First-principles data

PBE run on double perovskite Cs2AgInBr6 in Fm-3m finished: volume = 35.2 A^3/atom
PET-OMat-S (machine-learned potential) run on orthorhombic ordered Zr0.5Ti0.5Ge in Pmma, +3% shear strain between [010] and [001] finished: strain-induced change in total energy = 0.763 meV atom⁻¹, shearing stress (τ) = 0.453 GPa
PBE run on tetragonal TiTaO4 in P-4m2 finished: lattice parameter a = 3.492 Å, cell length c = 5.179 Å, D_calc = 7.697 g/cm^3, average nearest-neighbour interatomic distance = 1.982 Å
PBEsol run on tetragonal Mn3Ru3In2C2 in P4mm, +3.6% shear strain between [001] and [110] finished: average nearest-neighbour interatomic distance = 2.128 Å, shortest Ru–neighbor distance in the first coordination shell = 1.977 Å, longest Ru bond length in the first coordination shell = 2.086 Å
PBEsol run on Sc2TaNbRu4Si4 in Pm finished: D(E) averaged from about 0.4 eV below to about 0.4 eV above EF = 0.578 states/eV per atom
HSE06 run on hexagonal AgAlO2 in P63/mmc, at 8 GPa finished: theoretical Eg (direct) = 4.136 eV
LDA run on monoclinic SnPbSeTe in P21/m, -2.4% biaxial strain in the (100) plane (remark: doubtful) finished: strain-induced change in total energy = 11.32 meV atom⁻¹
PBEsol+SOC run on Li in Fm-3m finished: volume = 20.1 A^3/atom [expt.: volume = 21.35 Å³/atom (diffraction)]